Calculated properties

| compound | symmetry | functional | remark | bulk elastic modulus [GPa] | measured |
|---|---|---|---|---|---|
| rhombohedral BTO | - | N12 | - | 110 | bulk modulus = 124 GPa (rhombohedral perovskite, 175 K, high-pressure neutron powder diffraction) |
| HfN5Ti5 | C2/m | DFT-HSE06 | - | 259 | - |
| Hf3InTi | Cmcm | DFT-HSE06 | - | 108 | - |
| Au2In3P3Sb2 | Cm | MACE-MPA-0 (machine-learned potential) | - | 63 | - |
| Ti2V4W3 | P-3m1 | MACE-MPA-0 (machine-learned potential) | - | 202 | - |
| magnesium metatitanate | P-1 | DFT-PBEsol | - | 72 | MgTiO3 (R-3): bulk modulus = 161 GPa (single crystal, high-pressure single-crystal X-ray diffraction) |
| Mg2Pd3Sn | C2/m | PET-OMAD-S (machine-learned potential) | - | 111 | - |
| GeInO3 | P-31m | SevenNet-0 (machine-learned potential) | - | 82 | - |
| Ba2VSeS3 | P21 | PET-OMat-S (machine-learned potential) | - | 25 | - |
| Nb2CrFeRu2 | C2/m | PET-OMat-S (machine-learned potential) | - | 201 | - |
| AlAs2Ga2Sb | Imm2 | DFT-PBEsol | - | 63 | - |
| Ga3In5 | Fmmm | DFT-PBEsol | - | 49 | - |
| LuS4Te2Y3 | C2 | DFT-PBEsol | doubtful: it relaxed to a cell whose proportions differ from the given one's by over 8% | 50 | - |
| Au2Ga2MgSr | P-3m1 | PET-OMat-S (machine-learned potential) | - | 56 | - |
| CoNi4Si10 | I4/m | SevenNet-l3i5 (machine-learned potential) | - | 165 | - |
| PtZn3 | Pmmn | DFT-PBEsol | - | 144 | - |
| MgNi5Te6 | P-31m | DFT-PBEsol | - | 99 | - |
| AsFeMn | F-43m | DFT-PBEsol | - | 170 | - |
| Cr2PdV | Ama2 | SevenNet-l3i5 (machine-learned potential) | - | 227 | - |
| CrOs2S8W5 | P1 | DFT-PBEsol | - | 182 | - |
| Sc5SiSe4 | I4/m | PET-OMAD-S (machine-learned potential) | - | 82 | - |
| scandium niobate | C2/c | MACE-MPA-0 (machine-learned potential) | - | 142 | - |
| Br4Cu2Zn | P-42m | GFN1-xTB (tight binding) | - | 23 | - |
| Ag3Co5 | Cmmm | PET-OMat-S (machine-learned potential) | - | 140 | - |